Formula  Space group  Case  lab value  Method  Remark  Result
C2H8N2  P21/c, No. 14  pressurized to 3 GPa  C2H8N2 (P21/c) at ambient pressure: volume 7.22 Å³/atom (296 K, diffraction)  r2SCAN+D3(BJ)  -  volume 6 Å³/atom
hexagonal TaB2  -  biaxial ε∥ = -1.5%, (10-10) plane  unstrained TaB2 (AlB2 type, P6/mmm): a = 3.098, c = 3.241 Å, density 12.6 g/cm³ (X-ray)  DFT-r2SCAN  -  lattice constant c 3.258 Å; density 12.53 g/cm³; mean distance to the nearest neighbour 1.981 Å; shortest distance from Ta to its first shell of neighbours 2.407 Å; longest distance from Ta to its first shell of neighbours 2.429 Å; strain normal to the (10-10) plane 0.935 %
CdNbF6  Fm-3m, No. 225  -  -  DFT (LDA)  without LO-TO splitting  top optical phonon 699 cm-1
Ni2ZrTi  C2/m  at 2.5 GPa  -  DFT-r2SCAN  -  volume 15 Å³/atom
Cr8Al  I4/mmm  -1% uniaxial strain along [001]  -  DFT-r2SCAN  -  volume 11 Å³/atom
MnGa2  P4/mmm  -  -  DFT-r2SCAN  -  density of states within about 0.2 eV of the Fermi level 0.392 states/eV per atom; mean Fermi velocity 6.299 10⁵ m/s; spin polarisation near the Fermi level -8.84 %; largest spin moment on one atom 2.479 μB
Pt2MoTeSe5  Cm, No. 8  -  -  WC  -  volume 21 Å³/atom
TaNb2BiO10  Cm  at 8 GPa  -  DFT-PBEsol  -  hole mass (harmonic mean over directions) 1.841 m_e
Fe6BN2  P-31m, No. 162  pressurized to 15 GPa  -  PBEsol+SOC  -  density of states within about 0.2 eV of the Fermi level 1.112 states/eV per atom; largest spin moment on one atom 1.418 μB; largest orbital moment on one atom, in size 0.018 μB
ReO3-type WO3  -  -  WO3 (P21/c): volume 13.22 Å³/atom (diffraction)  DFT-r2SCAN  -  volume 14 Å³/atom
TiMoS2Se2  P3m1, No. 156  -1.5% [11-20] uniaxial strain  -  r2SCAN+D3(BJ)  -  computed band gap 0.0 eV
LaTa2Si2C  P4/mmm, No. 123  -  -  DFT-PBEsol  -  energy of formation -0.6 eV/atom
Ni7Ge2Si2  P3m1, No. 156  -  -  MACE-MPA-0 (machine-learned potential)  -  volume 12 Å³/atom
LaY3Si4  Cm, No. 8  Cm site ordering, fraction of unlike pairs = 44%  -  DFT-r2SCAN  -  density 4.711 g/cm³; mean distance to the nearest neighbour 2.736 Å; lattice constant a 8.753 Å; lattice constant b 12.86 Å; lattice constant c 6.858 Å; β of the conventional cell 108.9 °
HgCd2S2Se  R3m  on the lattice of HgZn2S2Se  -  DFT-r2SCAN  -  computed smallest direct gap 0.684 eV
NaLiMoO4  I-4, No. 82  -  -  LAK  doubtful: it includes the strain energy of another functional's geometry  energy of formation -2.3 eV/atom
Si3C2Sn  P3m1, No. 156  pressurized to 8 GPa  -  r2SCAN+SOC  -  computed band gap 0.0 eV
InSnS  R-3m, No. 166  -  -  HSE06+D3(BJ)  -  density of states within about 0.2 eV of the Fermi level 0.073 states/eV per atom
zircon-type LuVO4  I41/amd  +3% biaxial strain in the (001) plane  unstrained LuVO4 (I41/amd): volume 12.80 Å³/atom (298 K, diffraction)  DFT-HSE06  -  volume 13 Å³/atom
GeBr4  I-42m, No. 121  pressurized to 6 GPa  -  HSE06+D3  -  lattice constant a 5.069 Å; lattice constant c 10.14 Å; density 5.002 g/cm³; mean distance to the nearest neighbour 2.254 Å; shortest distance from Br to its first shell of neighbours 2.254 Å; longest distance from Br to its first shell of neighbours 2.254 Å
HfAuSiAs  P4/nmm, No. 129  -  -  DFT-PBEsol  -  density of states within about 0.2 eV of the Fermi level 0.207 states/eV per atom
Ti4RuAu  P4/mmm, No. 123  -  -  DFT-PBEsol  -  computed band gap 0.0 eV
CaS2C2O6H6  R-3, No. 148  keeping the CaS2C2O6F6 lattice  -  HSE06+D3(BJ)  -  computed band gap 6.1 eV
V2Fe3Ni3  Pmmm, No. 47  -  -  GAM  doubtful: it includes the strain energy of another functional's geometry  energy of formation 0.0 eV/atom
MgMnZn2N  P4/mmm, No. 123  -  -  DFT (LDA)  not the ground state  net moment 0.5 μB/atom
FeCoRuGe  P3m1  P3m1 order with 67% unlike pairs  -  DFT-r2SCAN  -  energy of formation -0.2 eV/atom
Na2Nb2SeS5  Cm  on the lattice of Ag2Nb2SeS5  -  DFT-PBEsol  -  computed band gap 0.0 eV
Fe8Ag  I4/mmm, No. 139  -3.6% (001) biaxial strain, out-of-plane dimension fixed  -  PBEsol+DMFT  -  computed band gap 0.0 eV
PdCuSn  P4/nmm, No. 129  -  -  DFT-r2SCAN  -  volume 17 Å³/atom
Zr4PtCu  I422, No. 97  -  -  MACE-MPA-0 (machine-learned potential)  -  shear modulus (Hill average) 22.12 GPa; Young's modulus (Hill average) 62.50 GPa; elastic constant C11 155.4 GPa; elastic constant C12 117.5 GPa; elastic constant C13 91.04 GPa; elastic constant C33 166.8 GPa
C7H7N5O2S  P-1, No. 2  pressurized to 6 GPa  -  r2SCAN+D3(BJ)  -  computed band gap 3.6 eV
LuScTa2O8  P2, No. 3  biaxial ε∥ = +0.75%, (100) plane  -  DFT-PBEsol  -  volume 12 Å³/atom